DFT results

compound; space group; system; functional; volume [Å³ per atom]; lab value
ordered Hf0.25Zr0.75O2; Amm2, no. 38; -; SevenNet-l3i5 (machine-learned potential); 12; -
Al5NP4; Imm2, no. 44; +1.6% uniaxial strain along [010]; PET-OMAD-S (machine-learned potential); 18; -
ordered GaSe0.5S0.5; R3m, no. 160; -; PET-OMat-S+D3(BJ) (machine-learned potential); 23; -
Zn7S4Se3; R3m, no. 160; +2.4% biaxial strain in the (0001) plane; DFT-PBEsol; 21; -
WTiSi2; Imm2; -; PET-OMat-S (machine-learned potential); 15; -
CuLuSrS3; Cmcm, no. 63; -; MACE-MPA-0 (machine-learned potential); 21; volume 21.15 Å³/atom (298 K, diffraction)
MoTiHf2N4; R3m, no. 160; +2.25% biaxial strain in the (11-20) plane; DFT-PBE; 11; -
CdI2-type SnSe2; -; -1% biaxial strain in the (0001) plane; LDA+SOC; 24; unstrained SnSe2 (P-3m1): volume 25.74 Å³/atom (diffraction)
Cu2InAlO4; C2/m; -; RPBE; 13; -
SiO2; Ima2; +0.75% uniaxial strain along [100]; PET-MAD-S 1.6 (machine-learned potential); 18; unstrained SiO2 (P3221): volume 12.56 Å³/atom (diffraction)
VTl3F8; Cmcm, no. 63; -; PBE+U; 22; -
Mg5S3Se2; R3m; -; PET-MAD-S 1.6+D3(BJ) (machine-learned potential); 24; -
Be2Si; Fm-3m; -0.5% biaxial strain in the (001) plane; DFT-PBEsol; 12; -
NiPtGeSi; P4mm, no. 99; +3% biaxial strain in the (010) plane; PET-OMat-S (machine-learned potential); 14; -
KScHf2O6; Amm2; at 15 GPa; DFT-r2SCAN; 13; -
AlGa5P6; P3m1, no. 156; +0.5% biaxial strain in the (0001) plane; PET-OMat-S (machine-learned potential); 21; -
AlBNSb; P-6m2; -; revPBE+D3(BJ); 17; -
Sc3AlN4; C2/m; -; DFT-PBE; 11; -
Sc2Bi2Se3Te3; Cm, no. 8; -; PET-OMat-S+D3(BJ) (machine-learned potential); 28; -
MgS; P6_3mc, no. 186; -; DFT-r2SCAN; 23; MgS (Fm-3m): volume 17.61 Å³/atom (diffraction)
TaCu3Te3Se; R3m, no. 160; +2.4% biaxial strain in the (10-10) plane; PET-OMat-S+D3(BJ) (machine-learned potential); 25; -
Co6TiTa; P4/mmm, no. 123; -; PET-OMat-S (machine-learned potential); 12; -
HfSnO4; P-4m2; at 5 GPa; MACE-MPA-0 (machine-learned potential); 11; -
Nb2ZrSnS8; P3m1, no. 156; -; PBE+D3(BJ); 20; -